DFT results

With PBEsol, we obtain for LaMn2SbAs (space group #63) an a-axis lattice constant of 5.622 Å, a unit cell dimension b of 12.39 Å, a cell length c of 5.552 Å, a crystallographic density Dx of 7.652 g/cm3 and a ⟨dNN⟩ of 2.586 Å.

With AM05, we obtain for Ba2AuSb (space group #123) an atomic volume of 34.2 Å^3/atom.

Calculations on YAgSeS (space group P3m1) with HSEsol yield a calculated energy gap of 2.52 eV.

Calculations on Sn3Ge (space group #12) with PBEsol yield an atomic volume of 31.7 Å^3/atom.

Calculations on TaRhNi4 (space group #216) with r2SCAN yield a ΔHf of -0.29 eV per atom.

Calculations on Mg2SeTe (space group #115) with HSE06 yield a calculated direct gap Eg,dir of 2.814 eV.

Calculations on Fe2AgAl3 (space group #123) with PBEsol yield an a-axis lattice constant of 2.859 Å, a cell length c of 9.485 Å, a crystallographic density Dx of 6.434 g/cm3, a ⟨dNN⟩ of 2.503 Å and a mean separation ⟨d⟩ between iron and its 8 closest neighbors of 2.453 Å.

With GW (G₀W₀@r2SCAN), we obtain for KTaN2 (space group #122) a calculated direct gap Eg,dir of 3.701 eV. As measured, KTaN2 (Pbca) has a band gap of 2.5 eV (powder, diffuse reflectance).

Calculations on zinc-blende SiGe (space group #216) with WC yield a calculated energy gap of 0.47 eV. Experiment gives Si0.5Ge0.5 (alloy, amorphous) an optical gap of 1.43 eV (film, hydrogenated a-Si,Ge:H, about 50 at.% Ge, magnetron sputtered, Tauc plot).

Calculations on lithium azide (space group #140) with PBEsol yield a calculated energy gap of 3.42 eV.

Calculations on CsRbO2 (space group #44) with mBJ yield an electron effective mass of 0.83 m₀.

With BLYP, we obtain for Ti4MgC2P (space group #187) an atomic volume of 14.7 Å^3/atom.